DFT results

r2SCAN run on 4H-SrMnO3 finished: computed band gap = 2.44 eV [lab value: SrMnO3 (4H hexagonal perovskite, P63/mmc): band gap 2.5 eV (film, UV-Vis transmission)]
r2SCAN+D4 run on IrXeF7 (space group P1) finished: density = 4.92 g/cm³, energy above competing phases = 83 meV/atom
r2SCAN run on LaRh2Te2 (space group P4/nmm) finished: density = 8.95 g/cm³, energy above competing phases = 126 meV/atom, cohesive energy = 4.76 eV/atom, states at Fermi level = 0.41 per eV per atom
r2SCAN run on KRuWO6 (space group Pmmm) finished: volume = 12.5 Å³ per atom
r2SCAN run on Mg2NCl (space group I-42d) finished: volume = 17.6 Å³ per atom
PBE run on K6AsI3 (space group R-3) finished: density = 2.07 g/cm³, energy above competing phases = 48 meV/atom, cohesive energy = 2.20 eV/atom
r2SCANh run on Ra2CdWO6 (space group Fm-3m) finished: volume = 15.0 Å³ per atom
r2SCAN run on NiCoSe2 (space group P-4m2) finished: density = 5.94 g/cm³, energy above competing phases = 62 meV/atom, cohesive energy = 3.88 eV/atom, states at Fermi level = 0.53 per eV per atom